With DFT (r2SCAN), we obtain for Ag2InGaO4 (space group #166) a bulk modulus of 139 GPa.
In experiments on CuInO2 (R-3m), the volume is 13.60 Å³/atom (diffraction). Calculations on delafossite CuInO2 (space group R-3m) with r²SCAN+U yield a volume of 13.7 Å³/atom.